Calculations on β-tin(II) fluoride [P2₁2₁2₁, #19] with r²SCAN with independent particles and HSE06's gap, at long wavelengths yield a long-wave birefringence by independent particles of 0.036 and a long-wave refractive index by independent particles of 1.81.
Calculations on Rb₄Na₂Zn₂O₅ (rubidium sodium zinc oxide) [C2/m, #12] with r²SCAN+rVV10 with independent particles and HSE06's gap, at long wavelengths yield a long-wave birefringence by independent particles of 0.071 and a long-wave refractive index by independent particles of 1.75.
With r²SCAN+rVV10 with independent particles and HSE06's gap, at long wavelengths, we obtain for Zn₃In₂Se₆ (zinc indium selenide) [R3, #146] a long-wave birefringence by independent particles of 0.012 and a long-wave refractive index by independent particles of 2.56.
With r²SCAN+rVV10 with independent particles and r²SCAN+rVV10's gap, at long wavelengths, we obtain for Pb₂SBr₂ [R-3m, #166] a long-wave birefringence by independent particles of 0.078 and a long-wave refractive index by independent particles of 2.71.
When CdP2 (P43212) is measured, the refractive index is 3.281 (single crystal, at 632.8 nm, along c, 293 K). Calculations on α-cadmium diphosphide with r²SCAN+rVV10 with independent particles and HSE06's gap, at long wavelengths yield a long-wave birefringence by independent particles of 0.075 and a long-wave refractive index by independent particles of 2.90.
Calculations on CdGeS₃ [I-42d, #122] with r²SCAN with independent particles and HSE06's gap, at long wavelengths yield a long-wave birefringence by independent particles of 0.072 and a long-wave refractive index by independent particles of 2.30.
With r²SCAN+rVV10 with independent particles and HSE06's gap, at long wavelengths, we obtain for Li8Ta2O5F4 [P2/m] a long-wave birefringence by independent particles of 0.480 and a long-wave refractive index by independent particles of 2.09.
Calculations on potassium sulphide [Pnma, #62] with r²SCAN+rVV10 with independent particles and HSE06's gap, at long wavelengths yield a long-wave birefringence by independent particles of 0.017 and a long-wave refractive index by independent particles of 1.83.